crystal & symmetry & case & theory & remark & result & experiment \\
\hline
Fe7Ni2 & P-3m1 & - & r2SCAN-L & - & density of states within about 0.2 eV of the Fermi level 0.952 states/eV per atom; spin polarisation near the Fermi level -67.40 %; largest spin moment on one atom 2.788 μB & - \\
Zr$_{2}$Fe$_{3}$Si & P6$_{3}$/mmc, no. 194 & Hf dopant on a Zr site (HfZr), 25% Hf-doped & WC & - & density of states within about 0.4 eV of the Fermi level 0.695 states/eV per atom; spin polarisation near the Fermi level -13.87 %; net spin moment of the cell 7.561 μB; largest spin moment on one atom 1.506 μB & - \\
Cs$_{2}$LuAgF$_{6}$ & Fm$\bar{3}$m, no. 225 & (110) surface, 6.4 Å thick & r²SCAN & - & ionization potential 6.42 eV & - \\
AgFeRh$_{4}$Al$_{2}$ & P4/mmm, no. 123 & - & PET-OMat-S (machine-learned potential) & - & volume 14.2 Å³ per atom & - \\
NbSi$_{4}$C$_{5}$ & P3m1, no. 156 & Bi dopant on a Nb site (BiNb), 1/7 substitution & HSE & - & substitution energy 3.59 eV & - \\
Rb$_{2}$NaMnF$_{6}$ & - & (100)-oriented film, t ≈ 12 Å, outermost F atoms replaced with Br & AM05 & - & net moment 0.42 μB per atom & - \\
Rb$_{2}$MgHF$_{3}$ & - & (100)-oriented film, ~10 Å slab cut parallel to {100} of the tetragonal parent structure, with Cs occupying the outermost Rb sites & r²SCAN & - & ionization potential 4.28 eV & - \\
Co$_{3}$Ni & Pmmn, no. 59 & (100) surface, 6.0 Å thick & HSE12s & doubtful: the cells may be in different spin or electronic states, so their differences needn't come from the stated change & net moment 1.81 μB per atom & - \\
Pt$_{5}$Ga$_{3}$ & Pbam, no. 55 & - & GGA-PBEsol & - & volume 14.7 Å³ per atom & Pt5Ga3 (Cmmm): volume = 14.74 Å³/atom (diffraction) \\
Al$_{2}$WO$_{6}$ & P4$_{2}$/mnm, no. 136 & Ta dopant on a W site (TaW), 1/4 substitution & r²SCAN & - & calculated widest gap near the Fermi level 2.117 eV; calculated gap between filled and empty levels 0.000 eV & - \\
HfPtZn & Cmcm, no. 63 & (100) surface, 4.3 Å thick & r²SCAN & - & surface energy 1.94 J/m² & - \\
Hf6IrSb2 & P31m & neutral Ir-on-Hf antisite (14-fold site), 27-atom cell & optB88-vdW & - & density of states within about 0.4 eV of the Fermi level 0.672 states/eV per atom & - \\
ZrNiAuAl & P$\bar{6}$m2, no. 187 & neutral Au vacancy (VAu), supercell of 32 atoms & r²SCAN & - & density of states within about 0.4 eV of the Fermi level 0.492 states/eV per atom & - \\
Hf$_{8}$Co$_{4}$Sn$_{3}$Sb & Cm, no. 8 & - & r²SCAN & - & calculated band gap 0.00 eV & - \\
Ge$_{7}$C & Pm, no. 6 & P dopant on a Ge site (PGe) (site 3 of 7), 1/28 substitution & GFN1-xTB (tight binding) & - & density of states within about 0.4 eV of the Fermi level 0.171 states/eV per atom & - \\
TiSe & Pnma, no. 62 & (110) surface, 7.5 Å thick & r²SCAN & - & electron affinity 3.82 eV & - \\
SrInAlGe$_{2}$ & P3m1, no. 156 & - & DFT-LDA & - & density of states within about 0.4 eV of the Fermi level 0.153 states/eV per atom & - \\
ScZrSnC & P63mc & - & r2SCAN+SOC & - & density of states within about 0.2 eV of the Fermi level 0.252 states/eV per atom & - \\
Mg$_{2}$Pb$_{5}$S$_{5}$Se$_{2}$ & Cm, no. 8 & Cl dopant on a S site (ClS) (site 5 of 5), 1/15 substitution & PET-OMat-S (machine-learned potential) & - & substitution energy -0.83 eV & - \\
CaPdZn2Ge & C2 & Al substituting for Zn (5-fold site), 1 in 10 & SOGGA & doubtful: it includes the strain energy of another functional's geometry & substitution energy -0.37 eV & - \\
Bi$_{3}$SbSe$_{8}$ & P1, no. 1 & - & rev-vdW-DF2 & - & volume 29.2 Å³ per atom & - \\
CaAl2Si2-type BaMg$_{2}$As$_{2}$ & - & (11$\bar{2}$0) surface, 8.9 Å thick & GGA-PBEsol & - & electron affinity 2.85 eV & - \\
TiPt2Cu & I4/mmm & Ta substituting for Ti, 12.5% Ta & r²SCAN & - & density of states within about 0.4 eV of the Fermi level 0.382 states/eV per atom & - \\
Ca$_{2}$IrCuN & P4/mmm, no. 123 & neutral Cu interstitial (Cu$_{i}$), supercell of 30 atoms & r2SCAN+SOC & - & density of states within about 0.4 eV of the Fermi level 0.347 states/eV per atom & - \\
ZnTa$_{2}$O$_{6}$ & P4$_{2}$/mnm, no. 136 & C dopant on an O site (CO) (site 1 of 2), 8.33% C-doped & HSE & - & lattice constant a 4.772 Å; lattice constant c 9.288 Å; mean distance from the doped site to its 3 nearest neighbours 2.154 Å; change in volume per atom 2.272 % & - \\
Sc$_{3}$Si$_{5}$ & P31m, no. 157 & neutral Sc interstitial (Sc$_{i}$), Sc-rich limit, 24-atom supercell & HSE & doubtful: it includes the strain energy of another functional's geometry & defect formation energy 1.83 eV & - \\
Sc$_{4}$HfPd$_{5}$ & P4/mmm, no. 123 & (101) surface, 12.8 Å thick & HSE & - & work function 3.68 eV & - \\
Ba$_{4}$CaZn & P4/mmm, no. 123 & - & PET-OMat-S (machine-learned potential) & - & volume 50.3 Å³ per atom & - \\
V$_{4}$AuAlC$_{2}$ & P$\bar{6}$m2, no. 187 & - & GGA-PBEsol & - & density of states within about 0.2 eV of the Fermi level 0.475 states/eV per atom; shear modulus (Hill average) 121.7 GPa; Young's modulus (Hill average) 303.6 GPa; elastic constant C11 373.2 GPa; elastic constant C12 108.5 GPa; elastic constant C13 123.1 GPa & - \\
CdO & Pmmn, no. 59 & neutral Cd vacancy (VCd) (site 1 of 2), supercell of 24 atoms & PBEsol0 & - & calculated widest gap near the Fermi level 1.492 eV; calculated gap between filled and empty levels 1.492 eV; net spin moment of the cell 2 μB; largest spin moment on one atom 0.809 μB & undoped CdO (phase not stated): band gap = 0.84 eV (100 K, indirect, thermoreflectance) \\
Mg$_{6}$IrPd$_{2}$ & P$\bar{3}$m1, no. 164 & neutral Mg vacancy (VMg) (next to 1 Ir, 3 Mg and 3 Pd), supercell of 36 atoms & r²SCAN & - & density of states within about 0.4 eV of the Fermi level 0.377 states/eV per atom & - \\
CaYAuGe & F$\bar{4}$3m, no. 216 & Al dopant on a Ge site (AlGe), 1/8 substitution & GGA-PBEsol & - & density of states within about 0.4 eV of the Fermi level 0.351 states/eV per atom & - \\